Ga$_2$AlN$_3$ [Imm2] by HSE06@PBE => calculated maximum bandgap in the neighbourhood of the Fermi energy 3.775 eV, calculated energy gap between occupied and unoccupied states 3.775 eV [expt.: Ga2AlN3 (alloy, P63mc): band gap 4.09 eV (film, photoluminescence peak)]